## zirconium ruthenium nitride (ZrRuN₂) (#123)
DFT (PBEsol) results
longitudinal speed of sound in a polycrystal: 6.880 km/s
transverse speed of sound in a polycrystal: 3.143 km/s
elastic Debye temperature: 477.8 K

## copper (#225)
PET-MAD-S 1.6 (machine-learned potential) results
longitudinal speed of sound in a polycrystal: 4.554 km/s
transverse speed of sound in a polycrystal: 2.193 km/s
elastic Debye temperature: 325.5 K
expt.: longitudinal speed of sound = 4.7 km/s (polycrystal, 293 K), transverse speed of sound = 2270 m/s (298 K, rolled), Debye temperature = 310 K (fcc, 298 K)

## Zr₄Co₄Sb₃P (#215)
PET-OMat-S (machine-learned potential) results
longitudinal speed of sound in a polycrystal: 5.558 km/s
transverse speed of sound in a polycrystal: 3.272 km/s
elastic Debye temperature: 411.6 K

## body-centered cubic molybdenum
CHGNet 0.3.0 (machine-learned potential) results
longitudinal speed of sound in a polycrystal: 5.962 km/s
transverse speed of sound in a polycrystal: 2.193 km/s
elastic Debye temperature: 294.7 K
expt.: longitudinal speed of sound = 6.25 km/s (polycrystal, 295 K), transverse speed of sound = 3505 m/s (293 K), Debye temperature = 460 K (bcc)

## cobalt magnesium chromium oxide (CoMgCr₄O₈) (#216)
PET-OMat-S (machine-learned potential) results
remark: not the ground state
longitudinal speed of sound in a polycrystal: 7.768 km/s
transverse speed of sound in a polycrystal: 4.204 km/s
elastic Debye temperature: 629.8 K

## Hf3ZrC4 (Pm-3m)
MACE-MPA-0 (machine-learned potential) results
longitudinal speed of sound in a polycrystal: 7.072 km/s
transverse speed of sound in a polycrystal: 4.263 km/s
elastic Debye temperature: 601.1 K

## CdSc2O4 (Fd-3m)
MACE-MPA-0 (machine-learned potential) results
longitudinal speed of sound in a polycrystal: 6.484 km/s
transverse speed of sound in a polycrystal: 3.258 km/s
elastic Debye temperature: 459.1 K

## C (Fd-3m), at 1.5 GPa
PET-OMAD-S (machine-learned potential) results
longitudinal speed of sound in a polycrystal: 17.25 km/s
transverse speed of sound in a polycrystal: 11.53 km/s
elastic Debye temperature: 2113 K
expt.: C (cubic, Fd-3m) at ambient pressure: transverse speed of sound = 12.304 km/s (0 K); C (diamond, Fd-3m) at ambient pressure: longitudinal speed of sound = 18.21 km/s (derived from measured elastic constants), Debye temperature = 1860 K

## austenite (iron)
PET-OMat-S (machine-learned potential) results
remark: not the ground state
longitudinal speed of sound in a polycrystal: 5.147 km/s
transverse speed of sound in a polycrystal: 3.326 km/s
elastic Debye temperature: 498.9 K
expt.: Fe (Im-3m): longitudinal speed of sound = 5.95 km/s (polycrystal, 295 K), transverse speed of sound = 3240 m/s (298 K, Armco iron); Fe (α (bcc), Im-3m): Debye temperature = 470 K (ferromagnetic)

## Lu₄Sb₃P (#221)
PET-MAD-S 1.6 (machine-learned potential) results
longitudinal speed of sound in a polycrystal: 4.081 km/s
transverse speed of sound in a polycrystal: 2.514 km/s
elastic Debye temperature: 279.3 K

## lithium barium chloride (LiBaCl₃) (#221)
SevenNet-0+D3(BJ) (machine-learned potential) results
longitudinal speed of sound in a polycrystal: 4.219 km/s
transverse speed of sound in a polycrystal: 2.276 km/s
elastic Debye temperature: 266.1 K

## cubic ruthenium diselenide
PET-OMat-S (machine-learned potential) results
longitudinal speed of sound in a polycrystal: 5.658 km/s
transverse speed of sound in a polycrystal: 3.297 km/s
elastic Debye temperature: 415.7 K

## barium tantalum oxide (BaTaO₃) (#221)
DFT (PBEsol) results
longitudinal speed of sound in a polycrystal: 6.067 km/s
transverse speed of sound in a polycrystal: 3.352 km/s
elastic Debye temperature: 465.9 K

## 2H-SiGe
DFT (PBE) results
longitudinal speed of sound in a polycrystal: 6.227 km/s
transverse speed of sound in a polycrystal: 3.817 km/s
elastic Debye temperature: 448.5 K

## beta-mercury sulfide (#216)
DFT (PBE) results
longitudinal speed of sound in a polycrystal: 3.162 km/s
transverse speed of sound in a polycrystal: 1.472 km/s
elastic Debye temperature: 164.4 K
expt.: HgS (cinnabar, P3121): longitudinal speed of sound = 2.4 km/s, transverse speed of sound = 1.27 km/s; HgS (phase not stated): Debye temperature = 152 K (calorimetric, extrapolated to 0 K)

## L12 MnNi₃ (#221)
SevenNet-l3i5 (machine-learned potential) results
longitudinal speed of sound in a polycrystal: 5.681 km/s
transverse speed of sound in a polycrystal: 2.871 km/s
elastic Debye temperature: 427.2 K

## LiAg₂Al intermetallic (#225), in the unit cell of LiAg₂In
PET-MAD-S 1.6 (machine-learned potential) results
longitudinal speed of sound in a polycrystal: 3.388 km/s
transverse speed of sound in a polycrystal: 2.053 km/s
elastic Debye temperature: 258.5 K

## SrTiO3 (Pm-3m), on the lattice of SrFeO3
SevenNet-0 (machine-learned potential) results
longitudinal speed of sound in a polycrystal: 7.980 km/s
transverse speed of sound in a polycrystal: 4.524 km/s
elastic Debye temperature: 654.3 K
expt.: unstrained SrTiO3 (perovskite structure, Pm-3m): longitudinal speed of sound = 8.03 km/s (polycrystal), transverse speed of sound = 4.78 km/s (polycrystal); unstrained SrTiO3 (perovskite, cubic, Pm-3m): Debye temperature = 689.6 K (298 K, from elastic constants, Hill average of single-crystal constants, ultrasonic pulse)

## tin germanide (SnGe₇) (#215), in the unit cell of SnSi₇
PET-OMAD-S (machine-learned potential) results
longitudinal speed of sound in a polycrystal: 4.889 km/s
transverse speed of sound in a polycrystal: 2.324 km/s
elastic Debye temperature: 279.7 K

## Ni₇Au intermetallic (#225), in the unit cell of CuNi₇
MACE-MPA-0 (machine-learned potential) results
longitudinal speed of sound in a polycrystal: 6.152 km/s
transverse speed of sound in a polycrystal: 3.086 km/s
elastic Debye temperature: 463.1 K

## potassium hexachlorotungstate(IV) (#225)
SevenNet-l3i5 (machine-learned potential) results
longitudinal speed of sound in a polycrystal: 2.288 km/s
transverse speed of sound in a polycrystal: 1.101 km/s
elastic Debye temperature: 120.9 K

## rock-salt SnSe (Fm-3m)
DFT (PBEsol) results
longitudinal speed of sound in a polycrystal: 3.803 km/s
transverse speed of sound in a polycrystal: 2.074 km/s
elastic Debye temperature: 231.8 K
expt.: SnSe (Pnma): transverse speed of sound = 1250 m/s, or 1.25 km/s (ultrasonic pulse echo); SnSe (orthorhombic distorted rock salt, Pnma): Debye temperature = 188 K (300 K); SnSe (α, Pnma): longitudinal speed of sound = 2717 m/s

## ErAl2 (Fd-3m)
MACE-MPA-0 (machine-learned potential) results
longitudinal speed of sound in a polycrystal: 5.078 km/s
transverse speed of sound in a polycrystal: 3.119 km/s
elastic Debye temperature: 377.3 K

## Hf3InN4 (Pm-3m)
SevenNet-l3i5 (machine-learned potential) results
longitudinal speed of sound in a polycrystal: 5.801 km/s
transverse speed of sound in a polycrystal: 2.868 km/s
elastic Debye temperature: 418.0 K